Calculated properties

At the DFT (PBEsol) level, CsAgCdO2 (C2/m) shows an E_form of -0.81 eV per atom. According to HSE06 hybrid DFT, SrCaCu2Si2 (P4mm) has a calculated band gap Eg of 0.00 eV. At the HSE06 hybrid DFT level, BaMgAu2Zn2 (P-3m1) (remark: doubtful: it includes the strain energy of another functional's geometry) shows an E_form of -0.50 eV per atom. At the r2SCAN meta-GGA level, K3H2F (Immm) (at 1.5 GPa) shows a d_max from K to its first coordination shell of 2.754 Å and a ΔV/V0 of -6.422 %. At the r2SCAN meta-GGA level, delafossite LaCuO2 (R-3m) (+3% uniaxial strain along [11-20]) (remark: without LO-TO splitting) shows a highest optical phonon frequency at Γ of 650 cm-1. In experiments on unstrained LaCuO2 (3-layer polytype, R-3m), the highest zone-centre phonon is 652 cm⁻¹ (powder, Raman). At the DFT (PBEsol) level, Be2CdZn2Se5 (R3m) shows a conduction-band effective mass of 0.13 mₑ. At the r²SCAN+D3(BJ) level, silver aluminum telluride (P3m1) shows a calculated band gap Eg of 0.22 eV. As measured, AgAlTe2 (chalcopyrite, I-42d) has a band gap of 2.35 eV. According to AM05, V3Zn (P4/mmm) (cell parameters taken from V3Al) has a mean density of states in a window of roughly ±0.2 eV centred on EF of 0.957 states/eV per atom and a mean Fermi velocity ⟨vF⟩ of 2.613 10⁵ m/s. At the HSE06 hybrid DFT level, magnesium cyanamide (P63/mmc) shows a calculated band gap Eg of 4.94 eV. According to DFT (PBEsol), MgAl2Se4 (P-42m) has a calculated band gap Eg of 2.02 eV. At the DFT (PBEsol) level, HfNbC (R3m) (cell parameters taken from TiNbC) shows a mean density of states in a window of roughly ±0.2 eV centred on EF of 0.625 states/eV per atom, a mean Fermi velocity ⟨vF⟩ of 3.988 10⁵ m/s, a directionally averaged bare plasma frequency of 4.984 eV, an intraband plasma energy for polarisation parallel to the basal plane of 4.817 eV, a bare c-axis plasma frequency ωp,c of 5.303 eV and a bulk resistivity × MFP, directional mean of 9.898 10⁻¹⁶ Ω m². According to LDA+SOC, ordered Sn0.2Ge0.7Si0.1 (Cm) has a mean density of states in a window of roughly ±0.4 eV centred on EF of 0.068 states/eV per atom. According to MS-PBEl, Au3Ag2In (P-6m2) has an E_form of 0.02 eV per atom. According to DFT (PBEsol), CaMn2Bi2 (P-3m1) (remark: not the ground state) has a lowest zone-center optical phonon frequency (negative if imaginary) of 36.90 cm-1. According to B1WC, ZnO (P42/mnm) (+1.6% uniaxial strain along [001]) has a calculated band gap Eg of 2.23 eV. When unstrained ZnO (hexagonal) is measured, the band gap is 3.3 eV (298 K, direct, approximate). At the DFT (PBEsol) level, MgZn2In2O6 (R3m) (biaxially strained by -1% in the (11-20) plane) shows a lowest zone-center optical phonon frequency (negative if imaginary) of 53.95 cm-1.